{"compound": "ordered PbZr0.5Ti0.5O3", "space_group": "Amm2", "method": "PBE", "heat of formation [eV per atom]": -2.43}
{"compound": "ordered Hf0.4Zr0.6O2", "space_group": "R-3m", "method": "SevenNet-l3i5 (machine-learned potential)", "lowest optical phonon frequency at Γ (imaginary shown as negative) [cm-1]": 61.89}
{"compound": "CsCl-type ScAg", "method": "PBEsol", "heat of formation [eV per atom]": -0.31, "experimental value": "formation enthalpy = -0.272 eV/atom"}
{"compound": "ordered ZnS0.5Te0.5", "space_group": "P3m1", "method": "LDA", "atomic volume [Å^3/atom]": 23.2}
{"compound": "WReS2Te2", "space_group": "P-6m2", "method": "LDA", "average DOS within approximately ±0.2 eV of the Fermi level [states/eV per atom]": 0.330}
{"compound": "Cd2V2O7", "space_group": "C2/m", "method": "r2SCAN", "hole effective mass mh* harmonically averaged over directions [m₀]": 2.073}
{"compound": "HfTi3Se5O3", "space_group": "Pmm2", "system": "pressurized to 9 GPa", "method": "r2SCAN", "average DOS within approximately ±0.4 eV of the Fermi level [states/eV per atom]": 0.194}
{"compound": "Fe2Co2Ni", "space_group": "I4mm", "method": "PBEsol", "cell length a [Å]": 2.808, "unit cell dimension c [Å]": 13.73, "mass per unit volume [g/cc]": 8.845, "nearest-neighbor distance averaged over all atoms [Å]": 2.399, "minimum first-shell coordination distance d_min of Fe [Å]": 2.403, "distance from Fe to its farthest first-shell neighbor [Å]": 2.808}
{"compound": "Mn3S2Te", "space_group": "P3m1", "method": "PBE", "remark": "not the ground state", "atomic volume [Å^3/atom]": 25.0}
{"compound": "Cr2ZrCN2", "space_group": "I4mm", "system": "-2.4% biaxial strain in the (001) plane", "method": "LDA", "average DOS within approximately ±0.2 eV of the Fermi level [states/eV per atom]": 0.595, "spin polarization ratio near the Fermi energy [%]": 33.24, "largest single-site spin moment (m_max) [μ_B]": 1.838}
{"compound": "PbHfO2S", "space_group": "P4/mmm", "system": "at 6 GPa", "method": "PET-OMAD-S (machine-learned potential)", "atomic volume [Å^3/atom]": 16.3}
{"compound": "BaSrHfTiO6", "space_group": "F-43m", "system": "-0.75% biaxial strain in the (001) plane", "method": "WC", "atomic volume [Å^3/atom]": 13.0}
{"compound": "YSc7N8", "space_group": "Cmmm", "method": "PBEsol", "cell length a [Å]": 6.399, "lattice parameter b [Å]": 9.048, "unit cell dimension c [Å]": 6.404, "mass per unit volume [g/cc]": 4.619, "nearest-neighbor distance averaged over all atoms [Å]": 2.232}
{"compound": "AuAg2Bi", "space_group": "P-6m2", "method": "PBEsol+D3(BJ)", "atomic volume [Å^3/atom]": 19.5}
{"compound": "ordered FeSn0.5Si0.5", "space_group": "P-6m2", "system": "pressurized to 3 GPa", "method": "PBEsol", "average DOS within approximately ±0.4 eV of the Fermi level [states/eV per atom]": 0.902, "spin polarization ratio near the Fermi energy [%]": -58.91, "largest single-site spin moment (m_max) [μ_B]": 1.146}
{"compound": "HfWCo", "space_group": "Fmmm", "system": "biaxial ε∥ = -0.75%, (100) plane", "method": "PBEsol", "distance from Co to its farthest first-shell neighbor [Å]": 2.594, "strain perpendicular to the (100) plane [%]": 0.657}
{"compound": "FePdCo2", "space_group": "P4/mmm", "method": "PBEsol", "magnetic moment [μB/atom]": 1.61}
{"compound": "RuPdNiSi6", "space_group": "P3m1", "method": "LDA", "average DOS within approximately ±0.2 eV of the Fermi level [states/eV per atom]": 0.253}
{"compound": "In3P2As", "space_group": "Imm2", "method": "LDA", "calculated Eg [eV]": 0.25}
{"compound": "MnTe", "space_group": "P63/mmc", "system": "pressurized to 16 GPa", "method": "LDA", "remark": "doubtful", "total DOS at the Fermi energy [states/eV per atom]": 0.764, "Fermi velocity averaged over the Fermi surface [10⁵ m/s]": 3.724}
{"compound": "ordered Ta0.5Nb0.5Co3", "space_group": "Fm-3m", "method": "r2SCAN", "remark": "doubtful: the average over energy may be far from the value at the Fermi level itself, and can even change the other way", "average DOS within approximately ±0.2 eV of the Fermi level [states/eV per atom]": 0.733}
{"compound": "KYTi2O6", "space_group": "P4/mmm", "system": "at 3 GPa", "method": "AM05", "effective mass of electrons [m₀]": 0.55}
{"compound": "InB3P4", "space_group": "R3m", "system": "at 3 GPa", "method": "PBE", "cell length a [Å]": 3.148, "unit cell dimension c [Å]": 40.01, "mass per unit volume [g/cc]": 3.935, "nearest-neighbor distance averaged over all atoms [Å]": 2.025}
{"compound": "Au2In", "space_group": "P63/mmc", "method": "PBEsol", "atomic volume [Å^3/atom]": 18.8}
{"compound": "GeBiSbTe4", "space_group": "I-4m2", "method": "SevenNet-0 (machine-learned potential)", "heat of formation [eV per atom]": -0.08}
{"compound": "Sn3S2Se4", "space_group": "P-3m1", "system": "P-3m1 configuration, 33% heteroatomic pairs", "method": "HSE06", "remark": "doubtful: it includes the strain energy of another functional's geometry", "relative energy vs. P3m1 ordering [meV atom⁻¹]": 0.380}
{"compound": "Rb2AgSbCl6", "space_group": "Fm-3m", "method": "r2SCAN", "hole effective mass mh* harmonically averaged over directions [m₀]": 0.386}
{"compound": "ordered Cd0.75Zn0.25Se", "space_group": "Pm", "system": "under uniaxial strain of +0.8% in the [100] direction", "method": "r2SCAN", "cell length a [Å]": 7.020, "lattice parameter b [Å]": 4.228, "unit cell dimension c [Å]": 7.372, "mass per unit volume [g/cc]": 5.453, "nearest-neighbor distance averaged over all atoms [Å]": 2.561, "minimum first-shell coordination distance d_min of Zn [Å]": 2.470}
{"compound": "CoNi2Si6", "space_group": "P-3m1", "system": "under uniaxial strain of -1.2% in the [0001] direction", "method": "PBEsol", "cell length a [Å]": 3.793, "unit cell dimension c [Å]": 9.129, "mass per unit volume [g/cc]": 5.034, "nearest-neighbor distance averaged over all atoms [Å]": 2.283, "minimum first-shell coordination distance d_min of Co [Å]": 2.247, "distance from Co to its farthest first-shell neighbor [Å]": 2.301}
{"compound": "ordered Sn0.5Ge1.5Pb", "space_group": "I-4m2", "system": "[100] axis strained by +4.5%, remaining dimensions unchanged", "method": "PBEsol", "nearest-neighbor distance averaged over all atoms [Å]": 2.730, "minimum first-shell coordination distance d_min of Ge [Å]": 2.695, "distance from Ge to its farthest first-shell neighbor [Å]": 2.782}
{"compound": "L12 Fe3Pt", "space_group": "Pm-3m", "system": "+2% uniaxial strain along [001]", "method": "PBEsol", "magnetic moment [μB/atom]": 2.01, "experimental value": "unstrained Fe0.75Pt0.25 (alloy, Fm-3m): saturation moment per atom = 2.02 μB (experiment)"}
{"compound": "TiSiC2", "space_group": "P63mc", "method": "PET-OMat-S+D3(BJ) (machine-learned potential)", "atomic volume [Å^3/atom]": 11.6}